YBCO-124 (Ba2YCu4O8) by rev-vdW-DF2 -> G (polycrystalline average) 45.0 GPa, E_iso 119 GPa, polycrystalline Poisson's ratio ν 0.328, elastic constant C11 255 GPa, elastic constant C12 79.3 GPa, elastic constant C13 109 GPa
HoPO4 in I41/amd by vdW-DF3-opt2 -> G (polycrystalline average) 67.1 GPa, E_iso 176 GPa, polycrystalline Poisson's ratio ν 0.311, elastic constant C11 294 GPa, elastic constant C12 32.0 GPa, elastic constant C13 101 GPa [experiment: Young's modulus = 170 GPa (polycrystal, 98% dense), Poisson's ratio = 0.299 (polycrystal, 98% dense)]
α-MnMoO4 by GGA-PBE -> spin moment of manganese 3.98 μ_B
MnAl2O4 spinel by GGA-PBE -> incompressibility 180 GPa [experiment: bulk modulus = 200 GPa (single crystal, Brillouin scattering)]